DFT results

| crystal | space group | case | theory | result | measured |
|---|---|---|---|---|---|
| Ag3Ga | Pm-3m | - | DFT (r2SCAN) | lattice constant a 4.075 Å; density 9.649 g/cm³; mean distance to the nearest neighbour 2.882 Å; shortest distance from Ga to its first shell of neighbours 2.882 Å; longest distance from Ga to its first shell of neighbours 2.882 Å | - |
| c-boron phosphide | - | - | DFT (r2SCAN) | lattice constant a 4.537 Å; density 2.973 g/cm³; mean distance to the nearest neighbour 1.964 Å; shortest distance from B to another atom 1.964 Å | a = 4.538 Å (zincblende, 298 K), density 2.97 g/cm³ (cubic, theoretical density) |
| VAl | Cm | - | DFT (r2SCAN) | lattice constant a 9.449 Å; lattice constant b 3.253 Å; lattice constant c 5.791 Å; density 4.577 g/cm³; mean distance to the nearest neighbour 2.572 Å; β of the conventional cell 107.6 ° | - |
| PdNiAgIn2 | P3m1 | - | DFT (r2SCAN) | lattice constant a 4.370 Å; lattice constant c 5.465 Å; density 9.234 g/cm³; mean distance to the nearest neighbour 2.651 Å; shortest distance from Ag to its first shell of neighbours 2.724 Å; longest distance from Ag to its first shell of neighbours 2.999 Å | - |
| MgGa2SiN4 | I-42m | +1.5% biaxial strain in the (001) plane | DFT (r2SCAN) | lattice constant a 4.608 Å; lattice constant c 8.346 Å; density 4.644 g/cm³; mean distance to the nearest neighbour 1.848 Å; shortest distance from Si to its first shell of neighbours 1.754 Å; longest distance from Si to its first shell of neighbours 1.754 Å | - |
| scheelite strontium tungstate | I4_1/a | - | DFT (r2SCAN) | lattice constant a 5.446 Å; lattice constant c 11.94 Å; density 6.293 g/cm³; mean distance to the nearest neighbour 1.927 Å; mean distance from W to its 4 nearest neighbours 1.796 Å | a = 5.4, c = 11.91 Å (scheelite type), density 6.354 g/cm³ (scheelite) |
| SrAlO3 | Pm-3m | - | DFT (r2SCAN) | lattice constant a 3.797 Å; density 4.931 g/cm³; mean distance to the nearest neighbour 2.056 Å; shortest distance from Al to its first shell of neighbours 1.899 Å; longest distance from Al to its first shell of neighbours 1.899 Å | - |
| LiO3 | Imm2 | - | DFT (r2SCAN) | lattice constant a 2.730 Å; lattice constant b 4.975 Å; lattice constant c 5.487 Å; density 2.448 g/cm³; mean distance to the nearest neighbour 1.531 Å; mean distance from Li to its 6 nearest neighbours 2.147 Å | a = 3.053, b = 4.931, c = 5.197 Å (diffraction, on the paper's own axes) |
| GaAl3BAs5 | R3m | -2.25% biaxial strain in the (0001) plane | hybrid DFT (HSE06) | lattice constant a 3.811 Å; lattice constant c 48.58 Å; density 4.371 g/cm³; mean distance to the nearest neighbour 2.313 Å; shortest distance from Ga to its first shell of neighbours 2.382 Å; longest distance from Ga to its first shell of neighbours 2.435 Å | - |
| Ca4Pt2FeNiN2 | I4/mmm | - | DFT (r2SCAN) | lattice constant a 7.013 Å; lattice constant c 7.136 Å; density 6.558 g/cm³; mean distance to the nearest neighbour 2.316 Å; shortest distance from N to its first shell of neighbours 1.783 Å; longest distance from N to its first shell of neighbours 1.785 Å | - |
| ordered AlP0.5Sb0.5 | R3m | - | DFT (r2SCAN) | lattice constant a 4.113 Å; lattice constant c 20.28 Å; density 3.467 g/cm³; mean distance to the nearest neighbour 2.452 Å; shortest distance from Sb to its first shell of neighbours 2.592 Å; longest distance from Sb to its first shell of neighbours 2.662 Å | - |
| 1T-manganese diselenide | P-3m1 | +1.5% biaxial strain in the (0001) plane | r2SCAN+rVV10 | lattice constant a 3.626 Å; lattice constant c 5.553 Å; density 5.591 g/cm³; mean distance to the nearest neighbour 2.499 Å; shortest distance from Se to its first shell of neighbours 2.499 Å; longest distance from Se to its first shell of neighbours 2.499 Å | - |
| Ta2NbSi | Ama2 | -0.5% biaxial strain in the (010) plane | DFT (r2SCAN) | lattice constant a 5.118 Å; lattice constant b 7.215 Å; lattice constant c 7.144 Å; density 12.16 g/cm³; mean distance to the nearest neighbour 2.604 Å; shortest distance from Nb to its first shell of neighbours 2.512 Å | - |
| Hf2SnBi3 | P-4m2 | - | DFT (r2SCAN) | lattice constant a 4.190 Å; lattice constant c 8.820 Å; density 11.83 g/cm³; mean distance to the nearest neighbour 3.074 Å; mean distance from Bi to its 5 nearest neighbours 3.089 Å | - |
| boron nitride (BN) | Fmm2 | at 1.5 GPa | r2SCAN+rVV10 | lattice constant a 2.501 Å; lattice constant b 6.333 Å; lattice constant c 4.323 Å; density 2.408 g/cm³; mean distance to the nearest neighbour 1.442 Å; shortest distance from N to its first shell of neighbours 1.442 Å | BN (cubic, F-43m) at ambient pressure: density 3400 kg/m³ |
| Ca3ZnO4 | Cmmm | -1.6% uniaxial strain along [001] | DFT (r2SCAN) | lattice constant a 6.566 Å; lattice constant b 9.484 Å; lattice constant c 3.251 Å; density 4.095 g/cm³; mean distance to the nearest neighbour 2.281 Å; shortest distance from Zn to its first shell of neighbours 2.223 Å | - |